First-principles data

Compound	Symmetry	System	Theory	Calculated energy band gap [eV]	experiment
HF	Cmc21, orthorhombic	-	HSE06@PBE	10.27	-
SiO2	I4/mmm, tetragonal	-	HSE06@PBE	7.17	SiO2 (phase not stated): band gap = 8.95 eV
NbP	I41md	+2.25% biaxial strain in the (001) plane	DFT-PBE	0.00	unstrained NbP (non-centrosymmetric tetragonal, I41md): band gap = 0 eV (metallic, no gap)
rh-In2O3	-	(0001)-plane biaxial strain: -1%	HSE06@PBE	2.75	unstrained In2O3 (corundum type, R-3c): band gap = 3.0 eV (approximate)
BiSbSTe2	Cm, monoclinic	(100)-plane biaxial strain: +0.8%	PBE+D3(BJ)	0.23	-
HfZrPbSnO6	Imm2, orthorhombic	-	DFT-PBEsol	1.50	-
L12 TiZn3	Pm-3m	+2% uniaxial strain along [110], other dimensions held	DFT-PBEsol	0.00	-
ZrWGe2	P4/mmm, tetragonal	under an applied pressure of 5 GPa	DFT-PBEsol	0.00	-
HfGeSi2O8	P3m1, trigonal	-	DFT-PBEsol	4.09	-
SnHfO4	Cmmm, orthorhombic	(001)-plane biaxial strain: +0.8%	PBE0@PBE	4.84	-
zinc-blende CdS	-	-	HSE06@PBE	2.02	band gap = 2.42 eV (sphalerite, 298 K)
RbMoRuAs2	I-4m2	-	DFT-PBEsol	0.00	-
CuLaSrO4	Cmmm, orthorhombic	(001)-plane biaxial strain: -0.8%	LDA+U	0.00	-
Na2H2OSe	Pm, monoclinic	in the unit cell of Na2H2OS	HSE06@PBE	3.42	-
defect chalcopyrite Ga2HgSe4	-	-	GW (G₀W₀@PBE)	1.80	band gap = 1.95 eV (single crystal, photoelectric measurements)
Te8O	C2	-	HSE06@PBE	0.66	-
GaInScN3	P3m1, trigonal	-	DFT-HSE06	2.87	-
Tl3PBr6	Fm-3m	at 1 GPa	DFT-HSE06	0.80	-
Ga3AlP4	Amm2	+1.5% biaxial strain in the (001) plane, other dimensions held	WC	1.40	-
Al3B5N8	Pmm2	at 0.5 GPa	HSE06@PBE	4.88	-
SnIn3Ag3Sb	Pm, monoclinic	-	r²SCAN+rVV10	0.00	-
Sc2SeTe2	P-6m2, hexagonal	(0001)-plane biaxial strain: -1%	RPBE	0.00	-
MgSiO3	Cm, monoclinic	-	DFT-PBEsol	1.59	MgSiO3 (enstatite, Pbca): band gap = 8.8 eV (300 K, normal-incidence specular reflectance)
NaO4I	I41/a, tetragonal	-	DFT-r2SCAN	2.65	-